cubic lithium scandium ruthenium oxide (Li2ScRuO6) in Fm-3m by MS0 → DOS near E<sub>F</sub> (about ±0.2 eV) 0.328 states/eV per atom
zircon ScVO<sub>4</sub>, uniaxial [001] strain of -3.6%, laterally clamped by HSE06 hybrid DFT → strong-absorption edge at α = 10 × 10⁴ cm⁻¹ 5.380 eV, reflectance (589 nm) 12.98 %, RI at 589 nm 2.127, k (589 nm) 0.000, RI at 193 nm 2.621, k (193 nm) 0.968
In<sub>3</sub>Al<sub>2</sub>B<sub>2</sub>N<sub>7</sub> in No. 107, under an applied pressure of 3 GPa by PET-MAD-S 1.6 (machine-learned potential) → atomic volume 10.1 Å³ per atom
silver sodium indium telluride AgNaIn<sub>2</sub>Te<sub>4</sub> in No. 121 by r2SCAN meta-GGA → ρ 5.032 g/cm^3, mean distance to the closest neighbouring atom 2.840 Å, lattice parameter along the a axis 6.425 Å, unit-cell parameter c 13.92 Å, average distance from the Na site to its 4 nearest neighbors 2.984 Å
tin sulfide SnS<sub>2</sub> in No. 166, biaxial ε<sub>∥</sub> = +0.5%, (10-10) plane by HSE06+D3(BJ) → calculated bandgap energy 2.25 eV; vs observed: unstrained SnS2 (P-3m1): band gap 2.14 eV (300 K, optical absorption)
Ge<sub>4</sub>RuP<sub>4</sub> in No. 1, [100] axis strained uniaxially by -0.75% by HSE06 hybrid DFT → atomic volume 17.9 Å³ per atom
intermetallic RhMgIn<sub>3</sub> in No. 221 by r2SCAN meta-GGA → DOS near E<sub>F</sub> (about ±0.2 eV) 0.440 states/eV per atom
C<sub>6</sub>H<sub>18</sub>Cl<sub>4</sub>P<sub>2</sub>Si in No. 14, under an applied pressure of 0.5 GPa by r2SCAN+rVV10 (remark: doubtful) → electron effective mass m* 2.38 m0